Formula & Symmetry & System & Theory & Remark & Result & experiment \\
\hline
Nb6AgPd3 & Amm2 & - & WC & - & D(E) averaged from about 0.2 eV below to about 0.2 eV above EF 0.790 states/eV per atom & - \\
PtTbC2 & Amm2 & under uniaxial strain of +1% in the [100] direction & HSE & - & D(E) averaged from about 0.2 eV below to about 0.2 eV above EF 0.196 states/eV per atom; spin polarization around the Fermi energy 17.53 %; largest local magnetic moment (spin contribution) 6.032 μ_B & - \\
RuLuBa2O6 & P4/mmm & lattice parameters set to Sr2LuRuO6 values & vdW-DF2 & - & D(E) averaged from about 0.2 eV below to about 0.2 eV above EF 0.385 states/eV per atom; largest local magnetic moment (spin contribution) 1.622 μ_B & unstrained RuLuBa2O6 (Fm-3m): ordered moment 2.06 μB (powder, for Ru, neutron diffraction) \\
Ga2NiCo4Rh & R-3m & - & r²SCAN & - & D(E) averaged from about 0.2 eV below to about 0.2 eV above EF 0.526 states/eV per atom; spin polarization around the Fermi energy -35.01 %; largest local magnetic moment (spin contribution) 1.644 μ_B & - \\
AlPtLaGe & Cmcm & under uniaxial strain of +1% in the [010] direction & TM & - & D(E) averaged from about 0.2 eV below to about 0.2 eV above EF 0.611 states/eV per atom & - \\
Ni3Cr & Pmmm & biaxial ε∥ = +1.5%, (001) plane & optB86b-vdW & doubtful: the cells may be in different spin or electronic states, so their differences needn't come from the stated change & D(E) averaged from about 0.2 eV below to about 0.2 eV above EF 1.322 states/eV per atom & - \\
Lu3LaAs4 & Cmmm & - & AM05 & - & D(E) averaged from about 0.2 eV below to about 0.2 eV above EF 0.119 states/eV per atom & - \\
Nb2Hf2B3 & C2/m & biaxial ε∥ = -1%, (001) plane & r²SCAN & - & D(E) averaged from about 0.2 eV below to about 0.2 eV above EF 0.404 states/eV per atom; strain energy per atom 3.250 meV atom⁻¹; average in-plane stress (tensile positive) -3.456 GPa & - \\
In3NiMn2 & P4/mmm & - & LAK & - & D(E) averaged from about 0.2 eV below to about 0.2 eV above EF 0.537 states/eV per atom; spin polarization around the Fermi energy -45.54 %; largest local magnetic moment (spin contribution) 3.862 μ_B & - \\
Ti5Ru3Ga2 & P3m1 & - & GGA-PBEsol & - & D(E) averaged from about 0.2 eV below to about 0.2 eV above EF 0.865 states/eV per atom & - \\
ZnAu2Ba2 & C2/m & - & r²SCAN+SOC & - & D(E) averaged from about 0.2 eV below to about 0.2 eV above EF 0.645 states/eV per atom & - \\
Cu2NiCo & P-6m2 & - & r²SCAN & - & D(E) averaged from about 0.2 eV below to about 0.2 eV above EF 0.601 states/eV per atom; spin polarization around the Fermi energy -20.96 %; largest local magnetic moment (spin contribution) 1.864 μ_B & - \\